First-principles data

GdAlO3 [R-3c] by HSE => computed electronic band gap 6.57 eV [experiment: GdAlO3 (Pnma): optical gap = 7.08 eV (host exciton energy)]
Mg2WTe2Cl4 [R3m] by DD-r2SCANH with spin-orbit coupling => computed electronic band gap 1.22 eV
Bi2AuO2I3 [Cmme] by HSE => computed electronic band gap 0.57 eV
BaIr2SnGe [P4/nmm] by r²SCAN => computed electronic band gap 0.00 eV
BiAsTe3 [R3m] by HSE => computed electronic band gap 0.76 eV
AgSe2 [Pnnm] by r²SCAN => computed electronic band gap 0.00 eV
IrSbP [P213] by HSE => computed electronic band gap 0.00 eV
Hg3AsSe4I [P31c] by r2SCAN+D4 => computed electronic band gap 1.88 eV [experiment: Hg3AsSe4I (P63mc): optical gap = 2.13 eV (taken as an indirect gap, at an unstated temperature, from a Tauc plot of absorption, on a single crystal)]